Calculated properties

PET-OMat-S (machine-learned potential) predicts that InSc2N3 (I-4m2) (remark: without LO-TO splitting) has a top zone-centre optical mode of 604 cm⁻¹.
DFT (r2SCAN) gives CrAu3 intermetallic (Pm-3m) a minimum optical phonon frequency ω_min at the Γ point (imaginary modes negative) of 80.24 cm⁻¹.
DFT (r2SCAN) predicts that strontium calcium magnesium telluride (SrCaMgTe3) (C2/c) (remark: without LO-TO splitting) has a top zone-centre optical mode of 219 cm⁻¹.
hybrid DFT (HSE06) predicts that Lu3AgO6 (P-1) has a calculated direct gap E_g,dir of 2.663 eV.
AM05 gives Ca4Zn intermetallic (I4/mmm) a minimum optical phonon frequency ω_min at the Γ point (imaginary modes negative) of 78.14 cm⁻¹.
DFT (r2SCAN) predicts that aluminum boride (Al2B) (P-3m1) has a mean atomic volume of 12.6 A^3/atom.
In the lab, Ta2AlC (P63/mmc) shows a resistivity of 25.6 μΩ cm (ceramic) and a resistivity of 23 μΩ cm (273 K). DFT (r2SCAN) predicts that Ta2AlC (R3m) has a ρ_ph(300 K) in the ab plane of 9.867 μΩ-cm, a phonon contribution to the c-axis resistivity at room temperature of 58.39 μΩ-cm, a total EPC strength λ of 0.323 and an electron mean free path λ (300 K) of 10.64 nm.
DFT (r2SCAN) predicts that niobium nickel silicide (Nb2NiSi2) (P4/mbm) has a ΔE_f of -0.56 eV per atom.
DFT (PBEsol) gives Al3NPAs (Imm2) (at 5 GPa) a mean atomic volume of 16.3 A^3/atom.
As measured, LiBF4 (P3121) has a formation enthalpy of -1876 kJ/mol, or -3.241 eV/atom (298 K). DFT (PBEsol) predicts that LiBF4 (Cmcm) has a ΔE_f of -2.98 eV per atom.
DFT (r2SCAN) predicts that Ga2B2N2SbAs (Cm) has a mean atomic volume of 13.9 A^3/atom.
DFT (PBEsol) gives CuZrSn intermetallic (P63mc) a bulk modulus K of 119 GPa.
DFT (r2SCAN) predicts that barium calcium fluoride (BaCa2F6) (Immm) has a ρ_calc of 3.956 g/cm^3, an average distance from each atom to its closest neighbor of 2.404 angstrom, a unit cell dimension a of 4.042 angstrom, a b of 5.767 angstrom, a c of 11.94 angstrom and a mean Ca-site bond distance (CN = 8) of 2.409 angstrom.
In the lab, CaO (Fm-3m) shows an electronic permittivity of 3.33 (rocksalt) and a refractive index of 1.838 (lime, at 589 nm). DFT (r2SCAN) predicts that B1 CaO has a mean high-frequency relative permittivity of 3.523, a zero-frequency electronic refractive index (directional average) of 1.877 and a Δn (n_e − n_o) of 0.000.
DFT (r2SCAN) gives cobalt palladium phosphide (CoPdP) (P4/nmm) (remark: without LO-TO splitting) a top zone-centre optical mode of 450 cm⁻¹.
GW (G0W0 from HSE06) gives sodium gallium sulfide (NaGaS2) (P-3m1) a calculated direct gap E_g,dir of 3.608 eV.
DFT (r2SCAN) gives PbSeS (Pmn21) a ΔE_f of -0.36 eV per atom.
PET-MAD-S 1.6 (machine-learned potential) predicts that ordered ZnSe0.75Te0.25 (Cm) has a ΔE_f of -0.78 eV per atom.
PET-OMat-S (machine-learned potential) gives AlInSSe2 (Cc) a ΔE_f of -0.72 eV per atom.
hybrid DFT (HSE06) predicts that ordered Ta0.5Nb0.5P (Pmm2) ((010) biaxial strain, ε = +1.5%) has an average DOS within approximately ±0.2 eV of the Fermi level of 0.081 states/eV per atom, a strain energy E_s of 7.367 meV/atom and an average in-plane stress (σ_xx + σ_yy)/2 (tensile > 0) of 5.037 GPa.
PET-OMAD-S (machine-learned potential) predicts that TiAl3-type InPd3 ((110) biaxial strain, ε = +1%) (remark: without LO-TO splitting) has a top zone-centre optical mode of 197 cm⁻¹.
LDA+SOC gives sodium manganese selenide (NaMnSe2) (I-4m2) an average DOS within approximately ±0.2 eV of the Fermi level of 0.443 states/eV per atom, a maximum spin magnetic moment on a single atom of 3.544 μ_B and a magnitude of the largest atomic orbital magnetic moment of 0.039 μ_B.
PBE0 predicts that Hg2LiBSe4 (I-4) has a calculated direct gap E_g,dir of 2.281 eV.
DFT-LDA gives Ag2CuC3N3S3 (Cm) a ΔE_f of 0.17 eV per atom.
HISS+SOC gives Ta3Ir intermetallic (Pm-3n) an average DOS within approximately ±0.2 eV of the Fermi level of 0.192 states/eV per atom.
DFT (r2SCAN) gives CaLu2Au3 intermetallic (P4/mmm) a mean atomic volume of 22.2 A^3/atom.
DFT (PBEsol) gives Cu2Pt2AsPS4 (Cm) a ΔE_f of -0.48 eV per atom.
hybrid DFT (HSE06) predicts that LuLaS2F2 (C2/m) (remark: doubtful: it includes the strain energy of another functional's geometry) has an energy of mixing ΔE_mix (reference states: LaSF and LuSF, both in space group P63/mmc) of 20.84 meV/atom.
DSH predicts that scandium tin selenide (Sc2SnSe4) (Fd-3m) has a calculated electronic band gap of 1.39 eV.
In the lab, Al0.4Ga0.6N (alloy, wurtzite, P63mc) shows a band gap of 4.22 eV (film, 295 K, optical transmission). hybrid DFT (HSE06) gives Ga3Al2N5 (I-4m2) a calculated direct gap E_g,dir of 3.786 eV.
PET-MAD-S 1.6 (machine-learned potential) gives sodium nickel zinc oxide (Na2NiZnO4) (P2/m) (uniaxial strain ∥ [100]: +1.2%) (remark: without LO-TO splitting) a top zone-centre optical mode of 569 cm⁻¹.
r²SCAN+rVV10 gives nickel copper sulfide (NiCuS2) (P-4m2) a calculated electronic band gap of 0.00 eV.